rhombohedral Fe6AuSn4 (R-3m) by PET-OMat-S (machine-learned potential) -> volume per atom 16.6 Å³ per atom
rhombohedral SiC (R-3m), -0.8% uniaxial strain along [11-20] by SevenNet-l3i5 (machine-learned potential) -> energy relative to the unstrained structure 0.634 meV atom⁻¹, σ (uniaxial, tension positive) -2.224 GPa
rhombohedral Cu3SbSe4 (R3m) by DFT-PBE -> volume per atom 23.5 Å³ per atom; vs observed: Cu3SbSe4 (I-42m): volume = 22.59 Å³/atom (diffraction)
InGaO3 (R3c) by GW (G0W0@PBE) -> calculated direct band gap 3.212 eV; vs observed: InGaO3 (β-Ga2O3 type, C2/m): band gap = 3.3 eV (approximate)
Sb2STe2, two-dimensional crystal by GLLB-SC -> electron effective mass 0.18 m0
orthorhombic Fe2Pt3Ni3 (Pmmm) by DFT-PBEsol -> formation energy -0.16 eV per atom
orthorhombic MnFeCo3Ni3 (Pmm2), on the lattice of MnFePd3Ni3 by LAK -> electronic DOS in a window of about ±0.2 eV centered on the Fermi energy 0.563 states/eV per atom, DOS spin polarization near EF -57.86 %, largest atomic spin magnetic moment 3.793 Bohr magnetons
tetragonal Fe2CoNi (P4/mmm), -0.5% uniaxial strain along [001] by DFT-PBEsol -> calculated band gap 0.00 eV
monoclinic Mg3CdHg2Te6 (Pm) by DFT-PBE -> average Hg-site bond length (4 nearest neighbors) 2.869 angstrom
monoclinic ScGaAl2O6 (Cm) by HSE06+D3(BJ) -> calculated direct band gap 5.861 eV
tetragonal ordered GaP0.5As0.25Sb0.25 (I-4), +1.6% biaxial strain in the (110) plane, other dimensions held by DFT-PBEsol -> calculated band gap 0.48 eV
hexagonal InTe (P6_3/mmc), -2.4% biaxial strain in the (0001) plane by PBE+D3(BJ) -> (0001) out-of-plane strain 1.321 %
Hf3Nb3Al2C4 (P-3m1) by DFT-PBE -> unit cell dimension a 3.214 angstrom, c 19.37 angstrom, density ρ 8.778 g/cm3, ⟨dNN⟩ 2.336 angstrom, minimum first-shell distance around Nb 2.187 angstrom, longest Nb bond length in the first coordination shell 2.273 angstrom
PtSi (Pm-3m), on the lattice of CoSi by DFT-PBE -> C44 236.5 GPa, Poisson's ratio (Voigt–Reuss–Hill average) 0.447
LiAg3Cl4 (C2/m), +3% biaxial strain in the (001) plane by DFT-PBE -> longest Li bond length in the first coordination shell 2.729 angstrom, (001) out-of-plane strain -3.582 %
rhombohedral PbTiO3 (R3m) by MACE-MPA-0 (machine-learned potential) -> formation energy -2.46 eV per atom; vs observed: PbTiO3 (macedonite, P4mm): formation enthalpy = -1198.7 kJ/mol (298.15 K)